DFT results

When Lu2ScMg9 [P-3m1] is calculated with RPBE, the density of states within about 0.4 eV of the Fermi level is 0.795 states/eV per atom, the shear modulus (Hill average) is 15.26 GPa, the Young's modulus (Hill average) is 40.70 GPa, the elastic constant C11 is 81.53 GPa, the elastic constant C12 is 27.22 GPa and the elastic constant C13 is 14.17 GPa.

We ran DFT (r2SCAN) on WSTe [Pm] (-2% uniaxial strain along [010]) and found that its density of states within about 0.4 eV of the Fermi level is 0.252 states/eV per atom.

When the hafnium zirconium niobium nitride HfZrNbN3 [P2_1/m] is calculated with DFT (LDA), the density of states within about 0.4 eV of the Fermi level is 0.340 states/eV per atom.

When CuAu-I-type MnPt (under +1.5% shear between [100] and [001]) is calculated with DFT (LDA), the density of states within about 0.4 eV of the Fermi level is 0.670 states/eV per atom and the largest spin moment on one atom is 3.417 μB. Experimentally, unstrained MnPt (P4/mmm) has an ordered moment of 4.3 μB (powder, for Mn, 295 K, neutron diffraction).

When WSiC2 [P3m1] is calculated with PW91, the density of states within about 0.4 eV of the Fermi level is 0.409 states/eV per atom.

When the molybdenum rhenium sulfide Mo3ReS8 [P-6m2] is calculated with PBE+D3(BJ), the density of states within about 0.4 eV of the Fermi level is 0.258 states/eV per atom, the shear modulus (Hill average) is 42.34 GPa, the Young's modulus (Hill average) is 101.6 GPa, the elastic constant C11 is 186.5 GPa, the elastic constant C12 is 35.07 GPa and the elastic constant C13 is 16.57 GPa.

We ran DFT (LDA) on intermetallic Mn3Pt [P-4m2] and found that its density of states within about 0.4 eV of the Fermi level is 1.181 states/eV per atom and its largest spin moment on one atom is 2.081 μB. Measurements on Mn3Pt (cubic, Pm-3m) find an ordered moment of 3 μB (for Mn, 77 K).

When TaSi5Ge6 [C2] is calculated with DFT (PBE) (remark: doubtful), the density of states within about 0.4 eV of the Fermi level is 0.290 states/eV per atom.

We ran DFT (PBE) on HfMo5CN5 [P3m1] (-2.25% biaxial strain in the (0001) plane) and found that its density of states within about 0.4 eV of the Fermi level is 0.401 states/eV per atom, its energy relative to the unstrained cell is 21.89 meV/atom and its mean in-plane stress, positive in tension is -15.33 GPa.

When the cobalt platinum nickel germanide Co2PtNiGe8 [C2/m] ((001)-plane biaxial strain: +0.8%) is calculated with DFT (r2SCAN), the density of states within about 0.4 eV of the Fermi level is 0.293 states/eV per atom, the energy relative to the unstrained cell is 1.027 meV/atom and the mean in-plane stress, positive in tension is 1.358 GPa.

When intermetallic Mg2Nb [Fddd] is calculated with DFT (PBE), the density of states within about 0.4 eV of the Fermi level is 0.797 states/eV per atom.

When the scandium titanium nitride Sc5TiN6 [P-3m1] is calculated with DFT (PBE), the density of states within about 0.4 eV of the Fermi level is 0.148 states/eV per atom.